DFT results

SnZrO3 (Pm-3m), started as Pmmm by r2SCANh -> calculated minimum direct energy gap 2.698 eV, energy relative to the Pm3̄m phase 0.00 meV/atom
HfZrGe2O8 (I-4), -0.5% uniaxial strain along [110] by HSE06@PBE -> calculated minimum direct energy gap 6.053 eV
orthorhombic tantala (Pmm2), at 5 GPa by HSE06@PBE -> calculated minimum direct energy gap 4.495 eV [observed: Ta2O5 (Amm2) at ambient pressure: band gap 4.0 eV (powder, diffuse reflectance)]
monoclinic Al₂GaN₄Sc (Cm) by DFT-PBE -> calculated minimum direct energy gap 3.154 eV
zircon (ZrSiO₄) by HSE06@PBE -> calculated minimum direct energy gap 7.157 eV
tetragonal zinc tantalate (P4₂/mnm) by PBE0@PBE -> calculated minimum direct energy gap 5.412 eV [observed: ZnTa2O6 (Pbcn): band gap 4.36 eV]
trigonal HgS₆Zn₅ (P3m1) by PBE0@PBE -> calculated minimum direct energy gap 2.749 eV
rhombohedral Al₂O₆ScY (R32), at 6 GPa by HSEsol -> calculated minimum direct energy gap 5.912 eV
hexagonal B₅GaN₃P₃ (P6̄m2) by RPBE -> calculated minimum direct energy gap 0.718 eV
stannite copper cadmium germanium selenide (I4̄2m), -1.2% biaxial strain in the (001) plane by PBEsol0 -> calculated minimum direct energy gap 1.172 eV [observed: unstrained Cu2CdGeSe4 (I-42m): band gap 1.29 eV (300 K)]
trigonal HgMg₅Te₆ (P3m1) by HSE06@PBE -> calculated minimum direct energy gap 1.696 eV
tetragonal I₆Na₂PbSn (P4/mmm) by PBE0@PBE -> calculated minimum direct energy gap 1.570 eV
B1 aluminum nitride, -0.8% biaxial strain in the (111) plane by DFT-HSE06 -> calculated minimum direct energy gap 7.553 eV [observed: AlN (F-43m): smallest direct gap 5.93 eV (film, spectroscopic ellipsometry)]
orthorhombic germania (C222₁) by DFT-HSE06 -> calculated minimum direct energy gap 5.001 eV [observed: GeO2 (rutile, P42/mnm): band gap 4.6 eV (single crystal, spectroscopic ellipsometry)]
SrMg2N2 (P4mm), -0.5% uniaxial strain along [100] by TPSS -> calculated minimum direct energy gap 1.510 eV
monoclinic Ge₂SSe (P2₁/m) by HSE06@PBE -> calculated minimum direct energy gap 1.683 eV [observed: Ge2SSe (alloy, Pnma): smallest direct gap 1.38 eV (polarised absorption and photoreflectance)]
Y3Sc4N7 (R3m) by DFT-PBE (remark: doubtful: the gap is so narrow that the bands may be crossed or inverted) -> calculated minimum direct energy gap 0.710 eV
wurtzite beryllium telluride (P6₃mc) by WC -> calculated minimum direct energy gap 2.747 eV [observed: BeTe (zinc blende, F-43m): smallest direct gap 4.1 eV (300 K, optical reflection)]
MoSSe (P-6m2), -2.25% biaxial strain in the (0001) plane by DFT-r2SCAN -> calculated minimum direct energy gap 1.293 eV
tetragonal AlAs₂B (P4̄m2) by GW (G0W0 from PBE) -> calculated minimum direct energy gap 1.385 eV
BaCuSF (P4/nmm) by RPBE -> calculated minimum direct energy gap 1.608 eV [observed: band gap 3.2 eV (298 K, bulk sample, undoped)]
Bi3SbSe3Te3 (Cm) by HSE06@PBE -> calculated minimum direct energy gap 0.841 eV
rhombohedral AlGaO₆Sc₂ (R3) by r2SCAN0 -> calculated minimum direct energy gap 7.800 eV
orthorhombic Ge₅Si (Imm2), +0.5% biaxial strain in the (001) plane by r2SCAN0 -> calculated minimum direct energy gap 2.010 eV